Crystal, Symmetry, System, Method, Volume [Å³/atom], expt.
zincblende CdS, F-43m, (111) in-plane biaxial strain of +1.5%, PBE, 26.6, unstrained CdS (F-43m): volume 24.81 Å³/atom (diffraction)
LaYAlScO6, R3, -, PBE, 14.3, -
WC-type NbN, -, +2% [1-100] uniaxial strain, PBEsol, 10.8, unstrained NbN (P-6m2): volume 10.44 Å³/atom (diffraction)
ordered In0.5Ga0.5Sb, P3m1, -, PBE, 33.2, -
In2Hf2O7, C2/m, -, SevenNet-l3i5 (machine-learned potential), 15.6, -
ordered Ba0.5Sr0.5TiO3, P4mm, (001) in-plane biaxial strain of -1.6%, PET-MAD-S 1.6+D3(BJ) (machine-learned potential), 12.1, -
ordered Hf0.25Zr0.75O2, Pmmm, -, r2SCAN, 12.8, -
GeSSe, P3m1, -, optB88-vdW, 22.0, -
ZrPdS4, P2/m, -, rVV10, 20.9, -
4H-SiC, P63mc, (0001) in-plane biaxial strain of +2.4%, Tersoff (force field), 10.5, unstrained SiC (R3m): volume 10.33 Å³/atom (diffraction)
MnFeCoNi, Pmm2, -, MEAM (force field), 11.5, -
NaBiTi2O6, P4mm, +0.5% biaxial strain in the (001) plane, SevenNet-l3i5+D3(BJ) (machine-learned potential), 12.4, -
K3CrF7, P4/mbm, NM calculation, vdW-DF2, 16.1, -
ScGaO3, P63/mmc, +2% [0001] uniaxial strain, MACE-MPA-0 (machine-learned potential), 11.5, -
GaNO4, I-4, -, LDA, 10.6, -
SnSi2, Imma, -, GFN1-xTB (tight binding), 24.7, -
La2Sb, I4/mmm, -, MACE-MPA-0 (machine-learned potential), 32.9, volume 32.32 Å³/atom (diffraction)
Ga5P2As3, Imm2, -1% uniaxial strain along [010], PBEsol, 21.5, -
Ca3Ga2O5Cl2, I4/mmm, +2% uniaxial strain along [110], PBE+D3(BJ), 14.3, -
WCoPtNi, Pmmm, -, SevenNet-l3i5 (machine-learned potential), 13.2, -
Se, Pbam, -, PBE+D3(BJ), 21.9, "Se (P21/c): volume 29.25 Å³/atom (150 K, diffraction)"
InSbS3, C2/m, -, PBE+D3(BJ), 22.7, -
KI, Pm-3m, (110) in-plane biaxial strain of +0.8%, PBEsol, 38.2, unstrained KI (Fm-3m): volume 44.09 Å³/atom (diffraction)
L12 Pd3Au, Pm-3m, -1% biaxial strain in the (110) plane, r2SCAN, 15.5, -
Pb3SSe2, P-3m1, -, PBEsol, 27.4, -
Cd4HgTe5, I-4, -, Stillinger-Weber (force field), 33.9, -
ordered Sc0.75Ga0.25N, R-3m, -, TPSS, 11.0, -
InGaAl4N6, Cm, -, PBEsol, 11.4, -
CaCoO3, Pm-3m, -, PBEsol, 10.2, -
NaLiClI, R3m, -, PBE, 25.5, -
rock-salt SrO, Fm-3m, -, LDA, 16.4, volume 17.01 Å³/atom (diffraction)
Rb5PCl2, P4/mmm, -, PET-MAD-S 1.6 (machine-learned potential), 55.5, -